crystal & symmetry & expt. & functional & remark & result \\
\hline
CGa2Ti6 & #164 & - & r2SCAN & - & largest atomic moment 0.28 μB; magnetisation 0.00 T; size of the spin polarisation at Fermi level 0.00 %; lead of parallel spins over the best other order -5 meV per magnetic atom \\
MnIr4 & I4/m & - & PBEsol & - & largest atomic moment 2.41 μB; magnetisation 0.00 T; size of the spin polarisation at Fermi level 0.00 %; lead of parallel spins over the best other order -103 meV per magnetic atom \\
Al3Fe6Mn & #11 & - & r2SCAN & - & largest atomic moment 3.26 μB; magnetisation 1.65 T; size of the spin polarisation at Fermi level 21 %; lead of parallel spins over the best other order 26 meV per magnetic atom \\
Fe4Ti2O9 & P1 & - & r2SCAN+U & the magnetic order is undecided & largest atomic moment 3.92 μB; magnetisation 0.59 T; lead of parallel spins over the best other order -97 meV per magnetic atom \\
MnS2Sc2Se2 & #74 & - & r2SCAN & - & largest atomic moment 4.22 μB; magnetisation 0.00 T; lead of parallel spins over the best other order -7 meV per magnetic atom \\
FeMoO7V & #2 & ordered moment 4 μB (for Fe, at 4 K, by neutron diffraction) & r2SCAN+U & - & largest atomic moment 4.01 μB; magnetisation 0.00 T; lead of parallel spins over the best other order -5 meV per magnetic atom \\
Al2Fe3Ga & #123 & - & r2SCAN & - & largest atomic moment 2.53 μB; magnetisation 0.00 T; size of the spin polarisation at Fermi level 0.00 %; lead of parallel spins over the best other order -123 meV per magnetic atom \\
Fe5Ir7 & #65 & - & r2SCAN & - & largest atomic moment 3.06 μB; magnetisation 0.16 T; size of the spin polarisation at Fermi level 8 %; lead of parallel spins over the best other order -64 meV per magnetic atom \\